When tetragonal ScPd5Sb (space group P4/mmm, #123) is calculated with RPA@r2SCAN, the formation energy per atom is -0.73 eV/atom. As measured, LuAg4 (I4/m) has a volume of 18.50 Å³/atom (diffraction). We ran PET-OMAD-S (machine-learned potential) on LuAg4 (space group I4/m) and found that its atomic volume is 18.3 Å3/atom. We ran DFT (r2SCAN) on orthorhombic CoNiFeCu (space group Pmm2, #25) ((001) biaxial strain, ε∥ = +3%, ε⊥ = 0) and found that its electronic density of states near the Fermi level (within about 0.2 eV) is 0.740 states/eV per atom, its spin polarization near the Fermi level is -60.24 % and its maximum site-projected spin moment is 2.985 Bohr magnetons. When B19 MoRh (uniaxial strain ε = -2.4% along [100]) is calculated with DFT (PBEsol), the electronic density of states near the Fermi level (within about 0.2 eV) is 0.810 states/eV per atom, the mean Fermi velocity ⟨vF⟩ is 4.840 10⁵ m/s, the E_strain is 12.88 meV per atom and the uniaxial normal stress (compression negative) is -11.81 GPa. When hexagonal magnesium nitride (Mg3N2) (space group P63/mmc, #194) is calculated with PBEsol+D3(BJ), the atomic volume is 12.2 Å3/atom. When tetragonal Cd2Be3O5 (space group I-4m2, #119) is calculated with HSE12s, the computed Eg is 3.09 eV. When monoclinic InGa4As4Sb (space group Cm, #8) is calculated with DFT (PBEsol), the formation energy per atom is -0.24 eV/atom. We ran PET-MAD-S 1.6 (machine-learned potential) on rhombohedral Ga2Al2P3Sb (space group R3m, #160) and found that its isotropic shear modulus μ (Hill approximation) is 39.56 GPa, its E_Hill is 99.75 GPa, its elastic stiffness constant C11 is 125.1 GPa, its elastic stiffness constant C12 is 42.30 GPa, its elastic stiffness constant C13 is 35.87 GPa and its elastic stiffness constant C33 is 147.4 GPa. We ran DFT (r2SCAN) on hexagonal BaRu3Cu2 (space group P6/mmm, #191) and found that its electronic density of states near the Fermi level (within about 0.2 eV) is 1.098 states/eV per atom, its isotropic shear modulus μ (Hill approximation) is 36.27 GPa, its E_Hill is 100.3 GPa, its elastic stiffness constant C11 is 186.8 GPa, its elastic stiffness constant C12 is 154.8 GPa and its elastic stiffness constant C13 is 95.41 GPa. We ran DFT (PBEsol) on triclinic In2GaAl2BAs6 (space group P1, #1) (P1 ordering, 60% unlike pairs) and found that its configurational energy relative to the ordered Cm structure containing 30% unlike pairs is -0.184 meV per atom. We ran hybrid DFT (HSE06) on monoclinic Pb4H8N2S2 (space group C2/c, #15) (remark: doubtful: it includes the strain energy of another functional's geometry) and found that its formation energy per atom is 0.12 eV/atom. When Zr8MnNi (space group C2/m) is calculated with PET-OMat-S (machine-learned potential), the atomic volume is 20.4 Å3/atom.